According to r2SCAN meta-GGA, monoclinic Sc8Ni2Ag (C2/m) has a volume of 21.0 Å³/atom.
According to r2SCAN meta-GGA, LaCuZn3 (Cmcm) has a volume of 18.8 Å³/atom.
At the r2SCAN meta-GGA level, orthorhombic BiScO3 (bismuth scandate) (Pnma) shows a volume of 13.8 Å³/atom. Experiment gives it a volume of 13.74 Å³/atom (300 K, diffraction).
At the r2SCAN+rVV10 level, rhombohedral Hf3VSe8 (R-3m) shows a volume of 24.8 Å³/atom.
At the r2SCAN meta-GGA level, orthorhombic Li3Mg2NbO6 (Fddd) shows a volume of 9.2 Å³/atom.
According to r2SCAN meta-GGA, LuNi2Al3 (P6/mmm) has a volume of 15.2 Å³/atom.
According to r2SCAN+rVV10, Hg4CdSe5 (P3m1) has a volume of 28.9 Å³/atom.
At the r2SCAN meta-GGA level, orthorhombic Sc2Co2Ga (Immm) shows a volume of 15.7 Å³/atom.
According to r2SCAN meta-GGA, tetragonal NiRhPd2 (P4/mmm) has a volume of 13.7 Å³/atom.
According to r2SCAN+rVV10, RbScGa2Cl6 (R3) has a volume of 29.4 Å³/atom.
At the r2SCAN+rVV10 level, orthorhombic Y2InSe (Cmcm) shows a volume of 25.7 Å³/atom.
According to r2SCAN meta-GGA, hillite Ca2Zn(PO4)2·2H2O has a volume of 9.7 Å³/atom.
According to r2SCAN meta-GGA, rhombohedral Sc3Pd4Zn (R-3m) has a volume of 16.8 Å³/atom.
At the r2SCAN meta-GGA level, trigonal LiYPd2P2 (P-3m1) shows a volume of 15.9 Å³/atom.
At the r2SCAN meta-GGA level, tetragonal ordered V3W0.75Mo0.25 (P4/mmm) shows a volume of 13.9 Å³/atom.
According to r2SCAN meta-GGA, tetragonal La2MgCoAl (P4/mmm) has a volume of 26.6 Å³/atom.
At the r2SCAN meta-GGA level, Sc3FeRu4 (P4/mmm) shows a volume of 15.5 Å³/atom.
According to r2SCAN+rVV10, orthorhombic LaCm3O4Br4 (Amm2) has a volume of 20.5 Å³/atom.
At the r2SCAN meta-GGA level, CaCu (Pnma) shows a volume of 23.6 Å³/atom.
At the r2SCAN+U level, triclinic Rb6NiSi2O8 (P-1) shows a volume of 18.8 Å³/atom.
At the r2SCAN meta-GGA level, monoclinic Hf4NiCuAs2 (Pm) shows a volume of 17.2 Å³/atom.
According to r2SCAN+rVV10, triclinic C14H20BClFeOSn (P-1) has a volume of 9.6 Å³/atom.
According to r2SCAN+rVV10, monoclinic EuBrCl2 (Pm) has a volume of 26.3 Å³/atom.
According to r2SCAN meta-GGA, hexagonal Zr3NiRhCuAl3 (P-6) has a volume of 16.5 Å³/atom.